Formula, Symmetry, Case, Functional, Remark, Result, expt.
CaCdNi4O8, F-43m, -, DFT (PBEsol), -, density of states within about 0.4 eV of the Fermi level 0.518 states/eV per atom; spin polarisation near the Fermi level 73.93 %; largest spin moment on one atom 0.715 μB, -
Nb3AlC2, "P6_3/mmc, No. 194", -, DFT (PBE), -, density of states within about 0.4 eV of the Fermi level 0.299 states/eV per atom, -
CrTi4NbN6, P-3m1, -, DFT (PBEsol), -, density of states within about 0.4 eV of the Fermi level 0.437 states/eV per atom; spin polarisation near the Fermi level 3.76 %; largest spin moment on one atom 2.104 μB, -
Ti2V3MoN6, "P3m1, No. 156", -, vdW-DF-cx, -, density of states within about 0.4 eV of the Fermi level 0.666 states/eV per atom, -
cubic CuRh2O4, -, -, DFT (PBEsol), -, density of states within about 0.4 eV of the Fermi level 0.643 states/eV per atom; spin polarisation near the Fermi level -27.68 %; largest spin moment on one atom 0.227 μB, "CuRh2O4 (tetragonally distorted spinel, I41/amd): ordered moment = 0.56 μB (powder, for Cu, 4 K, neutron scattering)"
LiCuTi4S8, "F-43m, No. 216", -, GFN1-xTB (tight binding), -, density of states within about 0.4 eV of the Fermi level 0.922 states/eV per atom, -
Nb4Ir3P8, P-4m2, -, BLYP, -, density of states within about 0.4 eV of the Fermi level 0.442 states/eV per atom, -
ordered Sn0.25Si0.75, "P3m1, No. 156", +4.5% shear strain between [11-20] and [0001], DFT (r2SCAN), -, density of states within about 0.4 eV of the Fermi level 0.148 states/eV per atom; energy relative to the unstrained cell 5.765 meV/atom; shear stress 1.748 GPa, -
MoSi2C3, "P3m1, No. 156", +0.5% biaxial strain in the (0001) plane, WC, -, "density of states within about 0.4 eV of the Fermi level 0.344 states/eV per atom; energy relative to the unstrained cell 0.802 meV/atom; mean in-plane stress, positive in tension 2.333 GPa", -
NbWV2O8, "Cmm2, No. 35", -2.4% biaxial strain in the (100) plane, DFT (PBE), -, density of states within about 0.4 eV of the Fermi level 0.407 states/eV per atom; spin polarisation near the Fermi level 5.77 %; largest spin moment on one atom 1.147 μB, -
ScFe6Sn6, "P6/mmm, No. 191", -, DFT (PBEsol), -, density of states within about 0.4 eV of the Fermi level 0.802 states/eV per atom; spin polarisation near the Fermi level -30.63 %; largest spin moment on one atom 2.236 μB, -
NbW2MoSe8, "P3m1, No. 156", -2.4% biaxial strain in the (0001) plane, PBE+D3(BJ), doubtful, density of states within about 0.4 eV of the Fermi level 0.246 states/eV per atom, -
Ru4PdNi3Si4, "Pm, No. 6", -, DFT (LDA), -, density of states within about 0.4 eV of the Fermi level 0.736 states/eV per atom, -
NbWMo2Ge8, Pmmm, -1% uniaxial strain along [100], DFT (PBE), -, "density of states within about 0.4 eV of the Fermi level 0.312 states/eV per atom; energy relative to the unstrained cell 0.969 meV/atom; uniaxial stress, positive in tension -2.061 GPa", -
MnOF, "Pnma, No. 62", -, rev-vdW-DF2, -, density of states within about 0.4 eV of the Fermi level 0.213 states/eV per atom; spin polarisation near the Fermi level 98.91 %; largest spin moment on one atom 3.701 μB, -
TiNbCN, Cm, -1.5% biaxial strain in the (001) plane, DFT (r2SCAN), -, "density of states within about 0.4 eV of the Fermi level 0.320 states/eV per atom; energy relative to the unstrained cell 9.051 meV/atom; mean in-plane stress, positive in tension -9.232 GPa", -
ScNb2VB4, "P1, No. 1", -, revPBE, -, density of states within about 0.4 eV of the Fermi level 0.452 states/eV per atom, -
Ta3Nb4Ru7, "P4mm, No. 99", -, DFT (PBEsol), -, density of states within about 0.4 eV of the Fermi level 0.909 states/eV per atom, -
Pt3NiGe2Si2, "Pm, No. 6", "+2.4% uniaxial strain along [001], other dimensions held", revPBE, -, "density of states within about 0.4 eV of the Fermi level 0.332 states/eV per atom; energy relative to the unstrained cell 5.657 meV/atom; uniaxial stress, positive in tension 4.490 GPa", -
Ru5CuAl6, "Cmmm, No. 65", -1.2% uniaxial strain along [001], DFT (PBE), -, density of states within about 0.4 eV of the Fermi level 0.490 states/eV per atom, -
ordered Ta0.25Nb0.75O2, "C2/m, No. 12", +1% uniaxial strain along [100], revPBE, -, density of states within about 0.4 eV of the Fermi level 0.464 states/eV per atom, -
HfZrNb2O8, "Pmm2, No. 25", -, DFT (r2SCAN), "doubtful: the average over energy may be far from the value at the Fermi level itself, and can even change the other way", density of states within about 0.4 eV of the Fermi level 0.509 states/eV per atom, -
ordered Ba0.5Sr0.5Au5, "P6/mmm, No. 191", -, PW91, -, density of states within about 0.4 eV of the Fermi level 0.371 states/eV per atom, -
NbTaN2, P-6m2, -1% biaxial strain in the (0001) plane, DFT (PBEsol), -, density of states within about 0.4 eV of the Fermi level 0.183 states/eV per atom, -